Task: estimate the B3LYP result for SnPb3Se4 in Pm-3m (remark: doubtful: it includes the strain energy of another functional's geometry).
Answer: ΔE_mix vs. Fm-3m PbSe and Fm-3m SnSe 15.03 meV atom⁻¹

Task: estimate the DFT-PBE result for rock-salt SnAs in Fm-3m.
Answer: mean density of states in a window of roughly ±0.2 eV centred on EF 0.330 states/eV per atom and ⟨vF⟩ 14.47 10⁵ m/s

Q: What does DFT-PBEsol give for rhombohedral yttrium disilicide in #166?
A: The resistivity ρ at 300 K is 14.8 μΩ-cm.
When YSi2 (phase not stated) is measured, the resistivity is 69 μΩ cm (298 K).

Task: estimate the DFT-PBEsol result for γ-titanium aluminide (+1.5% biaxial strain in the (001) plane) (remark: doubtful).
Answer: ΔE vs. the undeformed cell 3.372 meV atom⁻¹

Task: estimate the PBE+D3 result for infinite-layer CaCuO2.
Answer: mean density of states in a window of roughly ±0.2 eV centred on EF 0.179 states/eV per atom and ⟨vF⟩ 6.612 10⁵ m/s

Q: What does DFT-PBE give for fcc Ir in Fm-3m?
A: The mean density of states in a window of roughly ±0.2 eV centred on EF is 0.960 states/eV per atom, the ⟨vF⟩ is 7.581 10⁵ m/s, the ħω_p (directional average) is 10.39 eV and the ρ × λ (directional average) is 3.737 10⁻¹⁶ Ω m².
Experimentally, Ir (Fm-3m) has a product of resistivity and mean free path of 3.8 10⁻¹⁶ Ω m² (film, 295 K, by Fuchs' model, Fuchs-Sondheimer fit of resistivity against thickness).

Q: What does GW (G0W0@PBE) give for zinc-blende aluminum phosphide in #216?
A: The computed minimum direct band gap is 4.221 eV.
In experiments on it, the smallest direct gap is 3.58 eV (zincblende, 300 K).

Task: estimate the DFT-PBEsol result for zinc-blende cadmium telluride (+1% biaxial strain in the (001) plane).
Answer: volume 34.6 Å^3/atom
In the lab, unstrained CdTe (F-43m) shows a volume of 34.01 Å³/atom (diffraction).

Task: estimate the DFT (LDA) result for orthorhombic Ti-Ta compound TiTa2 in #63.
Answer: volume 16.7 Å^3/atom

Q: What does CHGNet 0.3.0 (machine-learned potential) give for AlB2-type ScB2 in P6/mmm (remark: without LO-TO splitting)?
A: The maximum zone-center phonon frequency (no LO-TO splitting) is 569 cm⁻¹.

Task: estimate the DFT-PBEsol result for vacancy-ordered double perovskite cesium hexachlorotitanate.
Answer: lowest q = 0 optical phonon frequency ν_opt (minus sign if imaginary) 49.35 cm⁻¹

Q: What does TASK give for rock-salt CaSe in Fm-3m (-2% biaxial strain in the (001) plane)?
A: The mh* (harmonic average over directions) is 0.460 mₑ.